KLiSe (P4/nmm) by r2SCAN+rVV10 → cell volume per atom 24 A^3/atom [observed: volume = 24.62 Å³/atom (diffraction)]
Pd2B (1 1 0) (Pnnm, orthorhombic) by RPBE (remark: on (110), O next to B, H to Pd) → RPBE activation energy for H2O dissociation from the gas phase 0.81 eV, RPBE activation energy for H2O* dissociation 1.07 eV, DFT-RPBE transition state energy for dissociative chemisorption of H2O 0.814 eV, DFT-RPBE energy of side-by-side H2O dissociation products -0.56 eV
ordered Cd0.2Zn0.8O (1 1 0) (Cmc2_1, orthorhombic) by DFT (r2SCAN) → E_surf 1.1 J m⁻²
ErAlO3 perovskite by hybrid DFT (HSE06) (remark: 4f levels left out) → theoretical min. direct gap 7.81 eV
GdPtZn2 (Cmcm), neutral Zn vacancy, Zn-rich by DFT (r2SCAN) → formation energy 1.4 eV
Zr2CdIn (P4/mmm) by DFT (r2SCAN) → cell volume per atom 22 A^3/atom
RbCu2TaSe4 (Ama2, orthorhombic) by derived from HSE06, and from the study of doping limits (r2SCAN+rVV10, against HSE06's band edges) → energy difference between the n-type and p-type doping limits 2.16 eV
Co2ZrSn (P4/mmm, tetragonal) by DFT (r2SCAN) → bulk elastic modulus 130 GPa
SrAl2SiO3N2 (0 1 0) (P2_12_12_1, orthorhombic) by DFT (r2SCAN) → ionization energy 4.5 eV
ThFe3Al2 (P6/mmm, hexagonal) by DFT (r2SCAN) → Fermi velocity (RMS average) 2.87 10⁵ m/s, plasma frequency along the a axis 2.71 eV, Drude plasma frequency for E ∥ b 2.71 eV, plasma frequency along the c axis 3.59 eV
Nb4SiC2 (Cmcm, orthorhombic) by DFT (r2SCAN) → modulus of elasticity in shear 120 GPa, Young's modulus 308 GPa
chalcopyrite CdSnP2 (I-42d) by DFT (r2SCAN) → electronic part of the relative permittivity at the r²SCAN level 10.58 [observed: electronic permittivity = 10 (chalcopyrite, 300 K, unpolarized, infrared)]
In7AlSb8 (F-43m) by HSE06+D3 → theoretical band gap 0.8 eV
Cu2CdGeTeS3 (Cm) by hybrid DFT (HSE06) → theoretical band gap 1.2 eV
Fe6GaAl5 (1 0 -2) (C2/m, monoclinic) by DFT (r2SCAN) → E_surf 1.7 J m⁻²
Be8Cd7PbSn16P32 (1 2 1) (P-4, tetragonal) by DFT (r2SCAN) → E_surf 0.8 J m⁻²
SrBi2O4 (C2/m, monoclinic), Co replacing Bi (CoBi) by the study of a defect (r2SCAN+rVV10, along one configuration coordinate) → FWHM of the defect emission band at 300 K 0.62 eV, Huang–Rhys parameter S of the defect center 19.7
ZrMnGe (Pnma, orthorhombic) by r2SCAN+rVV10 → specific surface energy of the easiest face in its most favourable termination 2.00 J m⁻²
CaSiTeO6 (P312, trigonal) by a hybrid's calculation of manganese's light (HSE06 ΔSCF on r2SCAN+U's structure, scaled to measurement) → Eem(Mn²⁺) 2.479 eV
GeCN3H6I3 (P2_1/c, monoclinic) by DD-r2SCANH with spin-orbit coupling → theoretical band gap 4.0 eV
ZrAsSe (P4/nmm), (001) surface by r2SCAN+rVV10 → E_surf 0.5 J m⁻²
chalcopyrite CdSnAs2 by HSE06+D3 → E_form -0.1 eV atom⁻¹ [observed: formation enthalpy = -0.157 eV/atom]
CrB-type YSi by DFT (r2SCAN) → modulus of elasticity in shear 70 GPa, Young's modulus 168 GPa
Mn4Fe3Al (C2/m, monoclinic) by DFT (r2SCAN) → cell volume per atom 13 A^3/atom
MnNi7 (1 1 1) (Fm-3m, cubic) by the study of adsorption in BEEF-vdW (on RPBE's structures) → Bayesian error estimate σ for the adsorption energy of oxygen (BEEF-vdW) 0.22 eV
Ba2TiO4 (I4/mmm), (001) surface by DFT (r2SCAN) → ionization energy 3.4 eV
AgMg2AlSe4 (Pmn2_1, orthorhombic) by hybrid DFT (HSE06) → theoretical min. direct gap 3.05 eV
TlBiSe2 (R-3m, rhombohedral), neutral Se vacancy (VSe), Se-rich growth conditions by r2SCANh → formation energy 2.1 eV
CaFe2Si2 (I4/mmm, tetragonal), neutral Fe vacancy (VFe), Fe-rich growth conditions by DFT (r2SCAN) → formation energy 1.7 eV
InGaSnO5 (P2/m, monoclinic) by r2SCAN+rVV10 → cell volume per atom 13 A^3/atom
WReB (1 0 0) (Fmmm, orthorhombic) by DFT (r2SCAN) → E_surf 3.1 J m⁻²
Nb2MoO8 (P1, triclinic) by DFT (r2SCAN) → theoretical min. direct gap 2.82 eV